DFT results

InWN3 in Pmc21, +2% biaxial strain in the (001) plane
functional: DFT-PBEsol
lattice constant b: 6.197 Å
lattice constant c: 5.563 Å
density: 9.013 g/cm³
mean distance to the nearest neighbour: 1.942 Å
shortest distance from N to its first shell of neighbours: 1.820 Å
longest distance from N to its first shell of neighbours: 1.978 Å

Pb4 Pd3 in R-3m
functional: DFT-r2SCAN
density of states within about 0.2 eV of the Fermi level: 0.413 states/eV per atom

ZrO2 (zirconium oxide) in P42/nmc
functional: DFT (LDA)
remark: doubtful: it includes the strain energy of another functional's geometry
energy relative to the Pca21 structure: 4.01 meV/atom

Pd5Ag2As in I4/mmm, -2.25% biaxial strain in the (110) plane, other dimensions held
functional: DFT-r2SCAN
calculated band gap: 0.0 eV

PbO2 (lead(IV) oxide) in Pnma, under uniaxial strain of +1% in the [010] direction
functional: DFT-PBEsol
remark: doubtful: the average over energy may be far from the value at the Fermi level itself, and can even change the other way
density of states within about 0.4 eV of the Fermi level: 0.572 states/eV per atom

Br1 Cl5 Cs2 Ni1 in I4mm, biaxially strained by +2.4% in the (001) plane, cell otherwise fixed
functional: sX-LDA
mean electron effective mass: 1.18 m_e

Cs2 Ge1 I4 in I4/mmm
functional: HLE17
mean electron effective mass: 0.19 m_e

Al4 Co1 Pt2 Ta1 in P4/mmm, fixed TaCoNi2Al4 cell
functional: MS-PBEl
net magnetic moment: 0.1 μB/atom

FePt (iron platinum) in Amm2
functional: optPBE-vdW
density of states within about 0.2 eV of the Fermi level: 0.857 states/eV per atom
spin polarisation near the Fermi level: -61.62 %
largest spin moment on one atom: 2.907 μB
experimental value: FePt (P4/mmm): ordered moment 2.8 μB (for Fe)

C7H12Cl6N6O6 in C2, at a pressure of 3 GPa
functional: rVV10
remark: without LO-TO splitting
highest zone-center phonon frequency: 3583 cm-1

Al4 Ga1 In1 N2 in P-6m2
functional: DFT-HSE06
remark: without LO-TO splitting
highest zone-center phonon frequency: 500 cm-1

Li4 Na2 O6 U1 in P-3m1
functional: DFT-PBEsol
remark: doubtful
mean electron effective mass: 3.78 m_e

TaS2 (tantalum(IV) sulfide) in R-3m, under uniaxial strain of -1% in the [0001] direction
functional: r2SCAN+D3(BJ)
volume: 19 Å³/atom
experimental value: unstrained TaS2 (Fmm2): volume 35.06 Å³/atom (diffraction)

Ca1 In3 in Pm-3m
functional: MACE-MPA-0 (machine-learned potential)
formation energy: -0.3 eV/atom

O6 Ru1 Sr1 Te1 in P312
functional: DFT-r2SCAN
remark: doubtful
mean electron effective mass: 2.66 m_e

ilmenite-type ZnSnO3 in R-3, -2% uniaxial strain along [0001]
functional: DFT-r2SCAN
volume: 11 Å³/atom